DFT results

(0 1 1)-oriented orthorhombic Cu2SCl surface (Pmn21) | r2SCAN | surface formation energy: 0.29 J/m^2
(1 3 1)-oriented orthorhombic NaLi2Zr3Se4S2 surface (Fddd) | r2SCAN | surface formation energy: 0.48 J/m^2
orthorhombic lead niobate (PbNb2O6) (Pbcn) | HSE06 | theoretical band-gap energy: 4.37 eV
(10-10)-oriented hexagonal NaTaO2 surface (P63/mmc) | r2SCAN | surface formation energy: 1.66 J/m^2
cubic scandium digermanate (Sc2Ge2O7) (Fd-3m), gap: G0W0 | derived from HSE06, and from the Bethe-Salpeter equation (on r2SCAN's bands, from G0W0's gap), with any spin-orbit correction | optical gap (first bright exciton, SOC-corrected): 5.84 eV
rhombohedral MnBe6C2N2 (R-3m) | r2SCAN | density: 3.33 g/cm^3 | formation energy with respect to competing phases: 140 meV atom⁻¹ | cohesive energy: 5.16 eV/atom
Gd2Mn2Ni5Cu3 (Cmcm), (221) surface | r2SCAN | surface formation energy: 1.83 J/m^2
CuZnSe2 (P3m1) | r2SCAN | lowest principal plasma energy: 0.45 eV | ωp,mid/ωp,max (principal values): 1 | solar absorptance of a flat surface: 63 % | daylight transmittance at a film thickness of 10 nm: 90 % | LSPR quality factor −ε′/ε″ (λ = 633 nm): 0.00 | power reflection coefficient at 633 nm: 9 %
tetragonal BaAg2GeS4 (I-42m) | r2SCAN | mean atomic volume: 23.7 Å^3/atom; vs expt.: volume = 23.36 Å³/atom (diffraction)
(1 1 0)-oriented cubic Cs4SiTe4 surface (P-43n) | r2SCAN+rVV10 (remark: perhaps lowered by a distortion) | surface formation energy: 0.33 J/m^2
ZnIn2GeN4 (I-42m) | r2SCAN | mean atomic volume: 13.4 Å^3/atom
orthorhombic AgGeO(AsO4) (Pna21) | r2SCAN+rVV10 | net magnetic moment μ: 0.00 μ_B/atom
tetragonal Sr4La4Al5TaSi2O24 (P-42m) | r2SCAN | formation energy from the elements: -3.40 eV/atom
Ni5O8 (P2/m) | r2SCAN+U | density: 5.27 g/cm^3 | formation energy with respect to competing phases: 95 meV atom⁻¹
GeSi2O6 (C2) | r2SCAN, of the electrons alone, at long wavelengths | linear birefringence: 0.018 | refractive index (RI): 1.595
orthorhombic Ba2WO5 (Cmc21) | r2SCAN | electronic part of the relative permittivity at the r²SCAN level: 3.61